Compound; Symmetry; Case; Functional; Remark; Result; lab value
Be3HgZn3Te7; R3m; -; SevenNet-0 (machine-learned potential); -; "G_VRH 14.63 GPa; VRH-averaged elastic modulus E 39.72 GPa; C11 68.69 GPa; C12 36.65 GPa; C13 32.01 GPa; C33 79.77 GPa"; -
D0a MoNi3; -; (001) plane strained biaxially by +2.4%; HSEsol; -; "electronic DOS in a window of about ±0.2 eV centered on the Fermi energy 0.449 states/eV per atom; energy difference ΔE with respect to the unstrained lattice 17.76 meV/atom; average in-plane stress (tensile positive) 10.52 GPa"; -
La4PdCuZn2; P-6m2; -; HSE06+D3(BJ); doubtful: it relaxed to a cell whose proportions differ from the given one's by over 8%; electronic DOS in a window of about ±0.2 eV centered on the Fermi energy 0.872 states/eV per atom; -
Mg2CuAlS4; I-42m; -; PBEsol; -; Debye temperature from elastic wave velocities 360.7 K; -
TaSiC2; P-4m2; -; r²SCAN; -; "electronic DOS in a window of about ±0.2 eV centered on the Fermi energy 0.506 states/eV per atom; average electron speed at the Fermi level 4.167 10⁵ m/s"; -
CCl3F3Ge; C2/m; cell parameters taken from CCl3F3Si; LDA; -; m_h* (harmonic average over directions) 2.151 m0; -
CoNiPd2; P-6m2; -; SevenNet-l3i5 (machine-learned potential); -; formation energy from the elements 0.1 eV per atom; -
MgHg2Zn3Se6; Pmm2; -; r²SCAN; -; "threshold energy for strong absorption (10 per micrometer) 2.332 eV; reflectance at 589 nm 25.19 %; n(589 nm) 2.992; optical extinction coefficient at a wavelength of 589 nm 0.248; n(193 nm) 1.993; optical extinction coefficient at a wavelength of 193 nm 1.801"; -
wurtzite CdS; P6_3mc; (10-10) plane strained biaxially by +2%; PBEsol; without LO-TO splitting; highest Γ-point phonon frequency 287 cm^-1; CdS (F-43m): highest zone-centre phonon 246 cm⁻¹ (film, 4.1 nm, 100 K, in situ resonant Raman)
MgIr2S6; Cmmm; -; r²SCAN; -; mean atomic volume 19 Å³ per atom; -
Ta4Os2NiPdSn4; I-4; +3% (001) biaxial strain, out-of-plane dimension fixed; PET-OMat-S+D3(BJ) (machine-learned potential); -; "energy difference ΔE with respect to the unstrained lattice 38.59 meV/atom; average in-plane stress (tensile positive) 9.681 GPa"; -
Ba4Cu2Au; P1; P1-type ordering; SevenNet-l3i5 (machine-learned potential); -; formation energy from the elements -0.2 eV per atom; -
Ba2AgSbO6; I4/m; -1.2% [001] uniaxial strain; r²SCAN; -; m_e* 2.30 m0; -
SnGe5S3Te3; Cm; -; N12; doubtful: it includes the strain energy of another functional's geometry; formation energy from the elements -0.1 eV per atom; -
Pd5Au; Cmmm; -; EAM (force field); -; "G_VRH 43.19 GPa; VRH-averaged elastic modulus E 120.2 GPa; Poisson's ratio (Voigt–Reuss–Hill average) 0.392; polycrystalline P-wave velocity 4.260 km s⁻¹; aggregate shear-wave velocity V_S 1.797 km s⁻¹; Debye temperature from elastic wave velocities 244.8 K"; -
ScAl2B6; P6/mmm; -; vdW-DF-cx; -; calculated VBM–CBM gap 0.0 eV; -
VNi2Zn3; P4/mmm; cell parameters taken from NbNi2Zn3; HSE06; -; electronic DOS in a window of about ±0.2 eV centered on the Fermi energy 0.391 states/eV per atom; -
CaInI3; R3m; -; AM05; -; formation energy from the elements -1.1 eV per atom; -
TlCdCrI6; P312; -; rMS-RPBEl; doubtful: it includes the strain energy of another functional's geometry; formation energy from the elements -0.5 eV per atom; -
Sc2SeTe2; R3m; -; r2SCAN+rVV10; -; "lattice parameter a 4.030 Å; lattice constant c 59.64 Å; crystallographic density D_x 5.037 g/cm³; mean nearest-neighbor separation 2.811 Å; shortest center-to-vertex distance in the Se coordination polyhedron 2.631 Å; distance from selenium to the furthest atom in its first coordination sphere 2.882 Å"; -
HgPb3S3Se; R3m; -; PBEsol; -; mean atomic volume 25 Å³ per atom; -
Co4Fe3Ni; P-4m2; at 12 GPa; PBEsol; -; relative change in volume ΔV/V_0 -4.883 %; -
C3H5N3O4; Cc; at 6 GPa; rVV10; -; mean atomic volume 8 Å³ per atom; C3H5N3O4 (Cc) at ambient pressure: volume 9.47 Å³/atom (173 K, diffraction)
AsTe; Fm-3m; -0.5% uniaxial strain along [001]; HSE06; -; calculated VBM–CBM gap 0.0 eV; -